At the DFT (r2SCAN) level, TiCuH (P4/nmm) shows a theoretical Eg of 0.00 eV.
According to DFT (r2SCAN), hexagonal K7Mn2O6Br3 (P-6, No. 174) has a theoretical Eg of 2.79 eV.
According to r²SCAN+rVV10, HgMoTe (P63/mmc) (no spin) has a theoretical Eg of 0.00 eV.
At the hybrid DFT (HSE06) level, cubic Li3YO3 (Pm-3m, No. 221) shows a theoretical Eg of 3.33 eV.
According to DFT (r2SCAN), TiW4C5 (R-3m) (no spin) has a theoretical Eg of 0.00 eV.
According to DFT (r2SCAN), Lu2ScAu2 (P4/mbm) has a theoretical Eg of 0.00 eV.
According to hybrid DFT (HSE06), monoclinic Cs3Ag2AuBi2 (C2/m, No. 12) has a theoretical Eg of 1.52 eV.
Experimentally, SrTiN2 (P4/nmm) has a band gap of 1.63 eV (polycrystal, optical absorption edge). At the DD-r²SCANH with spin-orbit coupling level, tetragonal SrTiN2 (P4/nmm, No. 129) shows a theoretical Eg of 2.09 eV.
At the DFT (r2SCAN) level, monoclinic Hf2MnIrH2 (P21/m, No. 11) (treated as non-magnetic) shows a theoretical Eg of 0.00 eV.
At the hybrid DFT (HSE06) level, trigonal TlInMo2O8 (P-3m1, No. 164) shows a theoretical Eg of 5.22 eV.
At the DFT (PBE) level, cubic KNaMg2F6 (Fm-3m, No. 225) shows a theoretical Eg of 6.30 eV.
According to HSEsol, orthorhombic CsNaGa2Te4 (C222, No. 21) has a theoretical Eg of 0.97 eV.
According to DFT (PBE), orthorhombic Nb2IrB2 (Pnnm, No. 58) has a theoretical Eg of 0.00 eV.
According to DFT (r2SCAN), hexagonal Y3Mg2Sn3 (P63/mcm, No. 193) has a theoretical Eg of 0.00 eV.
At the hybrid DFT (HSE06) level, orthorhombic La4Cu2O4Se3 (Amm2, No. 38) shows a theoretical Eg of 2.63 eV.
At the an optimally tuned hybrid with spin-orbit coupling level, monoclinic Na2BaSi2O6 (P21, No. 4) shows a theoretical Eg of 8.12 eV.
At the DFT (r2SCAN) level, ZnBe4O5 (I-4m2) shows a theoretical Eg of 4.22 eV.
At the hybrid DFT (HSE06) level, rhombohedral LiTaTeO6 (R3, No. 146) shows a theoretical Eg of 4.30 eV.
According to hybrid DFT (HSE06), LiAl(CO3)2 (I-42d) has a theoretical Eg of 7.11 eV.
At the DFT (r2SCAN) level, hexagonal K2HfO3 (P63/mcm, No. 193) shows a theoretical Eg of 4.85 eV.
At the hybrid DFT (HSE06) level, cubic Tl3NbTe4 (I-43m, No. 217) shows a theoretical Eg of 1.95 eV.
According to DFT (PBE), triclinic Rb4SnO3 (P-1, No. 2) has a theoretical Eg of 1.90 eV.
According to HSE06+D3, tetragonal AgAu4I5 (I-42m, No. 121) has a theoretical Eg of 1.40 eV.
As measured, CaTa2O6 (phase not stated) has a band gap of 4.0 eV. According to hybrid DFT (HSE06), rhombohedral CaTa2O6 (calcium metatantalate) (R32, No. 155) has a theoretical Eg of 4.13 eV.
Experimentally, Na3Bi (monolayer (single triple layer), (001) oriented, P63/mmc) has a band gap of 0.44 eV (monolayer, film, 5 K, scanning tunnelling spectroscopy). According to hybrid DFT (HSE06), hexagonal Na3Bi (P63/mmc) has a theoretical Eg of 0.25 eV.
At the r²SCAN+rVV10 level, Sr(H2PO4)2·H2O (P-1) shows a theoretical Eg of 6.06 eV.
According to DFT (r2SCAN), rhombohedral NaBaTiNbO6 (R3m, No. 160) has a theoretical Eg of 2.63 eV.
At the hybrid DFT (HSE06) level, orthorhombic LaAcS3 (Pnma, No. 62) shows a theoretical Eg of 1.94 eV.
According to DFT (r2SCAN), orthorhombic InSBr (indium thiobromide) (Pmn21, No. 31) has a theoretical Eg of 2.02 eV.
Experiment gives K2Cd3Te4 (phase not stated) a band gap of 2.26 eV. According to HSEsol, orthorhombic K2Cd3Te4 (C222, No. 21) has a theoretical Eg of 1.89 eV.
According to hybrid DFT (HSE06), orthorhombic Cs3Al2H5 (Amm2, No. 38) has a theoretical Eg of 1.26 eV.
Experiment gives CuAlGeSe4 (tetragonal) a band gap of 2.34 eV. According to hybrid DFT (HSE06), CuAlGeSe4 (I-4) has a theoretical Eg of 2.25 eV.